Simulation summary

| compound | symmetry | case | theory | remark | volume [Å³ per atom] | experiment |
|---|---|---|---|---|---|---|
| D019 WCo$_3$ | - | -3% biaxial strain in the (0001) plane | EAM (force field) | - | 12 | unstrained WCo3 (P63/mmc): volume 11.69 Å³/atom (diffraction) |
| Cd$_5$ZnS$_4$Se$_2$ | P3m1, no. 156 | - | Stillinger-Weber (force field) | - | 25 | - |
| h-BN-type MgO | - | +1.5% biaxial strain in the (11-20) plane | r2SCAN meta-GGA | - | 11 | unstrained MgO (Fm-3m): volume 9.34 Å³/atom (296 K, diffraction) |
| RuRh | P4/mmm, no. 123 | - | mBEEF | - | 13 | - |
| Cd$_2$PtAg | P4/mmm, no. 123 | - | DFT (PBEsol) | - | 17 | - |
| NaLiZrSe$_3$ | C2/m, no. 12 | - | DFT (PBEsol) | - | 22 | - |
| Ba3SrAg4Se6 | Cm | - | OFR2 | - | 27 | - |
| In$_3$GaTe$_2$Se$_2$ | Cm, no. 8 | - | r²SCAN+D3(BJ) | - | 32 | - |
| HfW | Fd-3m | - | r2SCAN meta-GGA | - | 18 | - |
| TaRuN | P4/nmm, no. 129 | - | DFT (PBEsol) | - | 12 | - |
| TiZr2Mo | Fm-3m | - | OFR2 | - | 19 | - |
| BeCdSe$_2$ | Cm, no. 8 | -2.25% biaxial strain in the (010) plane | r2SCAN meta-GGA | - | 22 | - |
| YPt2Cu3 | Imm2 | - | MACE-MPA-0 (machine-learned potential) | - | 16 | - |
| SrMg$_2$NSb | P4/mmm, no. 123 | - | DFT-LDA | - | 19 | - |
| HfZrS$_4$ | P2/m, no. 10 | - | r²SCAN+D3(BJ) | - | 23 | - |
| Pb$_5$S$_4$Te | R$\bar{3}$m, no. 166 | - | PBE0 | - | 28 | - |
| Ti$_3$Fe | Immm, no. 71 | - | optB88-vdW | - | 15 | - |
| GeSbSe$_3$ | R$\bar{3}$, no. 148 | +1% uniaxial strain along [1-100] | PET-OMat-S+D3(BJ) (machine-learned potential) | - | 26 | - |
| CdZn$_5$O$_6$ | C222, no. 21 | - | r2SCAN meta-GGA | - | 12 | - |
| KTaO3 | R-3 | - | TM | - | 15 | KTaO3 (Pm-3m): volume 12.69 Å³/atom (298 K, diffraction) |
| ZrMn$_3$CoCu | R3m, no. 160 | - | r2SCAN meta-GGA | doubtful: it relaxed to a cell whose proportions differ from the given one's by over 8% | 15 | - |
| Ca$_2$Pd$_2$Cu | Immm, no. 71 | - | DFT (PBEsol) | - | 20 | - |
| CuCdHgAs$_2$O$_8$ | P1, no. 1 | - | DFT (PBEsol) | - | 14 | - |
| CsPb$_2$F$_5$ | I4/mmm, no. 139 | +1.6% uniaxial strain along [100] | DFT (PBEsol) | - | 20 | - |